Computed values

Task: estimate the HISS result for InB3N4 in P-4m2.
Answer: theoretical electronic band gap 3.47 eV

Task: estimate the rVV10 result for ordered SbSI0.75Cl0.25 in Cm, no. 8.
Answer: theoretical electronic band gap 0.86 eV

Task: estimate the optB86b-vdW result for Ge2SiC in R3m, no. 160.
Answer: theoretical electronic band gap 0.00 eV

Q: What does LDA give for Ni2Al in Cmc2_1, no. 36 (at 5 GPa)?
A: The theoretical electronic band gap is 0.00 eV.

Q: What does rVV10 give for H2InI3Br2 in P1?
A: The theoretical electronic band gap is 1.81 eV.

Task: estimate the HISS result for Sc3HfZr2Ni6 in C2/m (-1% biaxial strain in the (001) plane).
Answer: theoretical electronic band gap 0.00 eV

Task: estimate the RS-DDH result for ordered AgBTe0.5SSe0.5 in C2, no. 5.
Answer: theoretical electronic band gap 1.83 eV

Q: What does r²SCAN0 give for Hg2STe in P3m1 (remark: doubtful: the k-mesh, or the interpolation on it, may be too coarse)?
A: The theoretical electronic band gap is 0.41 eV.

Q: What does rVV10 give for VTe2 in P-3m1, no. 164?
A: The theoretical electronic band gap is 0.00 eV.

Q: What does GW (G0W0 from HSE06) give for Al3InS6 in R3?
A: The theoretical electronic band gap is 3.52 eV.

Task: estimate the HISS result for SrNb2Ir2 in I4/mmm.
Answer: theoretical electronic band gap 0.00 eV

Q: What does PBEsol give for Ti5MoCo4 in P4/mmm, no. 123 (biaxially strained by +1.5% in the (110) plane, cell otherwise fixed)?
A: The theoretical electronic band gap is 0.00 eV.

Task: estimate the WC result for Ga2S3 in I4_1md, no. 109.
Answer: theoretical electronic band gap 2.51 eV
Measurements on Ga2S3 (Cc) find a band gap of 3.4 eV.

Task: estimate the r²SCAN+rVV10 result for tau-MnAl in P4/mmm, no. 123 (uniaxially strained by +1% along [100], zero transverse strain).
Answer: theoretical electronic band gap 0.00 eV

Q: What does CAM-B3LYP give for InGa3NP2As in Pmm2, no. 25 ((001)-plane biaxial strain: +1.5%)?
A: The theoretical electronic band gap is 3.22 eV.

Task: estimate the SCAN result for TiMoAu in P4/nmm, no. 129.
Answer: theoretical electronic band gap 0.00 eV

Q: What does HSE06 give for LaAgTe2 in P-42_1m, no. 113?
A: The theoretical electronic band gap is 1.66 eV.

Q: What does PBEsol give for Zn2HfSnO6 in R3?
A: The theoretical electronic band gap is 2.35 eV.

Q: What does r²SCAN+D3(BJ)-ATM give for rhombohedral Al4C3 (shear strain of +5.4% between the [0001] and [11-20] directions)?
A: The theoretical electronic band gap is 1.58 eV.
When unstrained Al4C3 (R-3m) is measured, the band gap is 2.0 eV (approximate value).

Q: What does HSE06 give for Rb2HOBr in P2_1/m, no. 11 (-0.5% uniaxial deformation along [001])?
A: The theoretical electronic band gap is 5.00 eV.

Q: What does HSE06 give for GaB3As3P in P3m1, no. 156?
A: The theoretical electronic band gap is 0.00 eV.

Task: estimate the HSE06+D3(BJ) result for PtTiNb2S8 in P3m1, no. 156 ((0001)-plane biaxial strain: +1.2%).
Answer: theoretical electronic band gap 0.00 eV

Task: estimate the r2SCAN result for Ag2HgCl2Br2 in C2.
Answer: theoretical electronic band gap 1.60 eV

Task: estimate the r2SCAN result for NbWMoC3 in Cm.
Answer: theoretical electronic band gap 0.00 eV

Q: What does HSE06 give for ordered Hf2Ta0.5Nb0.5C3 in C2/m, no. 12?
A: The theoretical electronic band gap is 0.00 eV.

Q: What does HSE06 give for BaZrN2 in P4/nmm, no. 129?
A: The theoretical electronic band gap is 2.07 eV.
In the lab, it shows a band gap of 1.97 eV (polycrystal, optical absorption edge).

Q: What does HSE06 give for BeMgSn2Sb4 in I-42m, no. 121?
A: The theoretical electronic band gap is 0.28 eV.

Q: What does DD-RSH-CAM give for ordered Ca0.8Ba0.2Te in I4/mmm, no. 139 (using the Ca4PbTe5 cell parameters)?
A: The theoretical electronic band gap is 2.31 eV.

Task: estimate the PBEsol result for ordered Hf0.5Zr0.5CoAs in P-4m2, no. 115.
Answer: theoretical electronic band gap 1.24 eV

Task: estimate the PBEsol result for ordered In0.5Ga2.5N2As in P1, no. 1.
Answer: theoretical electronic band gap 0.00 eV

Task: estimate the HSE06 result for CuAlSe2 in P6_3/mmc, no. 194.
Answer: theoretical electronic band gap 1.83 eV
In the lab, CuAlSe2 (chalcopyrite, I-42d) shows a band gap of 2.7 eV (direct).

Q: What does HSE06 give for Zr2TiAu in P4/mmm, no. 123 ((100)-plane biaxial strain: -1.6%)?
A: The theoretical electronic band gap is 0.00 eV.